Simulation summary

Q: What does SCAN give for alpha-caesium chloride (Pm-3m)?
A: The elastic stiffness constant C33 is 44.0 GPa, the elastic stiffness constant C44 is 10.7 GPa and the elastic stiffness constant C66 is 10.7 GPa.
As measured, it has a C44 of 8.2 GPa (CsCl structure, 298 K, adiabatic).

Task: estimate the MS2 result for rock-salt calcium monotelluride.
Answer: elastic stiffness constant C33 90.3 GPa, elastic stiffness constant C44 19.6 GPa and elastic stiffness constant C66 19.6 GPa

Q: What does r2SCAN+D3 give for MAX-phase GaTi₂N?
A: The elastic stiffness constant C33 is 319 GPa, the elastic stiffness constant C44 is 136 GPa and the elastic stiffness constant C66 is 127 GPa.

Q: What does B3LYP give for AuGa2 (Fm-3m)?
A: The elastic stiffness constant C33 is 66.6 GPa, the elastic stiffness constant C44 is 20.4 GPa and the elastic stiffness constant C66 is 20.4 GPa.

Task: estimate the PBE+D3 result for hcp elemental ruthenium (P6₃/mmc).
Answer: elastic stiffness constant C33 690 GPa, elastic stiffness constant C44 200 GPa and elastic stiffness constant C66 208 GPa
Experiment gives Ru (P63/mmc) a C33 of 624.2 GPa (hcp, single crystal, 298 K), a C44 of 180.6 GPa (hcp, single crystal, 298 K, adiabatic) and a C66 of 191.3 GPa (hcp, single crystal, 173 K).

Q: What does r2SCAN+rVV10 give for β-gallium sesquioxide (C2/m)?
A: The elastic stiffness constant C33 is 359 GPa, the elastic stiffness constant C44 is 57.5 GPa and the elastic stiffness constant C66 is 98.9 GPa.

Task: estimate the revPBE result for spodumene (AlLiSi₂O₆).
Answer: elastic stiffness constant C33 246 GPa, elastic stiffness constant C44 90.9 GPa and elastic stiffness constant C66 58.7 GPa

Task: estimate the r2SCAN+D3 result for cubic potassium zinc trifluoride.
Answer: elastic stiffness constant C33 150 GPa, elastic stiffness constant C44 37.4 GPa and elastic stiffness constant C66 37.4 GPa
As measured, it has a C44 of 38.1 GPa.

Q: What does rev-vdW-DF2 give for α-beryllium dihydride?
A: The elastic stiffness constant C33 is 91.1 GPa, the elastic stiffness constant C44 is 33.3 GPa and the elastic stiffness constant C66 is 23.9 GPa.

Task: estimate the LAK result for magnesite (MgCO3) (R-3c).
Answer: elastic stiffness constant C33 169 GPa, elastic stiffness constant C44 60.6 GPa and elastic stiffness constant C66 99.2 GPa
When it is measured, the C33 is 157 GPa (Brillouin scattering), the C44 is 54.8 GPa (ultrasonic) and the C66 is 93 GPa (Brillouin scattering).

Task: estimate the r2SCAN result for Ca₄LaO(BO₃)₃ (lanthanum calcium oxoborate) (Cm).
Answer: elastic stiffness constant C33 160 GPa, elastic stiffness constant C44 33.3 GPa and elastic stiffness constant C66 49.0 GPa

Q: What does RPBE give for cubic perovskite potassium trifluoronickelate?
A: The elastic stiffness constant C33 is 111 GPa, the elastic stiffness constant C44 is 32.2 GPa and the elastic stiffness constant C66 is 32.2 GPa.